Computed values

Co1 Mn1 Ni1 Pt1 [Pmmm, No. 47]
functional: r2SCAN
formation energy: -0.30 eV/atom

ZrMoSe3Te [P3m1], -0.5% biaxial strain in the (0001) plane
functional: rVV10
calculated band gap: 0.00 eV

S3 Sn1 Sr1 [C2/m, No. 12]
functional: HSE06
volume: 24.7 Å³/atom

Ge2 Si5 Sn1 [Pmm2, No. 25], -3.6% equibiaxial strain in (100)
functional: GFN1-xTB (tight binding)
remark: without LO-TO splitting
highest zone-center phonon frequency: 506 cm-1

As1 I1 Li6 O5 [F4̄3m, No. 216]
functional: r2SCAN
static dielectric constant: 7.9

In1 Ir7 [Fm3̄m, No. 225]
functional: SOGGA
formation energy: 0.05 eV/atom

Cd2 Se4 Te1 Zn3 [Imm2, No. 44]
functional: r2SCAN
remark: doubtful
mean electronic relative permittivity: 6.840
long-wavelength refractive index (mean over directions): 2.615

L10 AgPd [P4/mmm], 1 + 1 superlattice
functional: AM05
resistivity times mean free path, ρλ (along c): 11.73 10⁻¹⁶ Ω m²

In1 S1 Sb1 Se2 [P3m1, No. 156], shear strain of +1.5% between the [112̄0] and [11̄00] directions
functional: r²SCAN+D3(BJ)
energy relative to the unstrained cell: 0.369 meV/atom
shear stress: 0.305 GPa

K2 Pt1 S2 [Cmc2₁, No. 36]
functional: r2SCAN
remark: without LO-TO splitting
highest zone-center phonon frequency: 351 cm-1

ZrO2 [C2/m]
functional: HSE06
calculated smallest direct gap: 6.119 eV
measured: ZrO2 (monoclinic, P21/c): smallest direct gap 5.3 eV (electron energy loss spectroscopy)

TbRu2B2 [I4/mmm], -1.5% uniaxial strain along [110]
functional: HSE06
volume: 14.6 Å³/atom

K2InBiI5Br [P1]
functional: HSE06
density: 3.964 g/cm³
mean distance to the nearest neighbour: 3.131 Å
lattice constant a: 8.501 Å
lattice constant b: 8.542 Å
lattice constant c: 8.819 Å
mean distance from Br to its 4 nearest neighbours: 3.240 Å

Ca1 Pt2 Sr1 Zn1 [Imm2, No. 44]
functional: r2SCAN
formation energy: -0.89 eV/atom

Cr2 Mn1 S4 [P1̄, No. 2], lattice parameters set to MnCr₂Se₄ values
functional: AM05
net magnetic moment: 0.00 μB/atom
measured: unstrained Cr2 Mn1 S4 (spinel, Fd-3m): saturation moment per atom 0.181 μB (4.2 K, at 10 kOe)

As1 Ga4 N1 P2 [I4̄2m, No. 121], shear strain of +3.6% between the [110] and [001] directions
functional: DD-r²SCANH
calculated band gap: 1.49 eV